Calculated properties

Within r²SCAN+D3, CuMnO2 (C2/m) is found to have a m_spin(Mn) of 3.25 Bohr magnetons. In experiments on it, the ordered moment is 3.03 μB (for Mn, 4 K, neutron powder diffraction).
Within B3LYP, cubic perovskite thallium manganese chloride (#221) is found to have a m_spin(Mn) of 4.47 Bohr magnetons. Experiment gives TlMnCl3 (phase not stated) an ordered moment of 4.7 μB (for Mn, 77 K).